Calculated properties

Experiment gives La2O2S (P-3m1) a = 4.04, c = 6.89 Å (Ce2O2S type). hexagonal La2O2S was studied in PBE, where its lattice constant a equals 4.066 Å and its lattice constant c equals 6.968 Å.
Within optB86b-vdW, RbTi2(PO4)3 (R-3c) is found to have a formation energy of -2.69 eV/atom.
Measurements on P4S3 (Pnma) find a = 10.456, b = 9.548, c = 13.625 Å (diffraction, on the paper's own axes). alpha-P4S3 was studied in optB86b-vdW, where its lattice constant a equals 10.409 Å, its lattice constant b equals 9.520 Å and its lattice constant c equals 13.581 Å.
Within vdW-DF3-opt2, CuCdSe2O6 (P21/c, No. 14) is found to have a calculated least direct gap of 0.85 eV.
EuB6 (Pm-3m) was studied in optB88-vdW, where its calculated band gap equals 0.00 eV.
Within PBE+U, Pb4V2O21Se6 (Fdd2, No. 43) is found to have a formation energy of -1.52 eV/atom.
As measured, InN (P63mc) has a formation enthalpy of -4.8 kcal/mol (298 K). wurtzite InN (P63mc, No. 186) was studied in PBE0, where its formation energy equals 0.05 eV/atom.
Within PBE0, spinel Cr2CdSe4 is found to have a spin moment of Cr of 3.03 μB.